DFT results

monoclinic Ba2ZnO3 (space group C2/c) by a learned potential, quasi-harmonic to first order, on a structure that the potential relaxed and DFT didn't -> MLIP-predicted CLTE at T = 300 K, averaged over the three axes 11.9 ppm/°C, average coefficient of linear thermal expansion between 300 and 1000 K from a machine-learned interatomic potential 12.9 ppm/°C, MLIP-predicted mode-averaged Gruneisen parameter at T = 300 K 1.40, αV KT (300 K, ML potential) 2.95 MPa/K
Al2SiO5 (space group Pnnm) by a learned potential, quasi-harmonic to first order, on a structure that the potential relaxed and DFT didn't -> MLIP-predicted CLTE at T = 300 K, averaged over the three axes 5.1 ppm/°C, average coefficient of linear thermal expansion between 300 and 1000 K from a machine-learned interatomic potential 6.9 ppm/°C, MLIP-predicted mode-averaged Gruneisen parameter at T = 300 K 1.01, αV KT (300 K, ML potential) 2.39 MPa/K, αa(300 K) from a machine-learned interatomic potential 9.2 ppm/°C, linear thermal expansion coefficient along the b axis at 300 K from a machine-learned potential 5.8 ppm/°C [observed: linear thermal expansion coefficient 6.2 10⁻⁶/K (andalusite, 293 to 1273 K), Grüneisen parameter 1.283 (andalusite, 298 K), linear thermal expansion coefficient 8.5 10⁻⁶/K (300 to 1273 K, powder XRD)]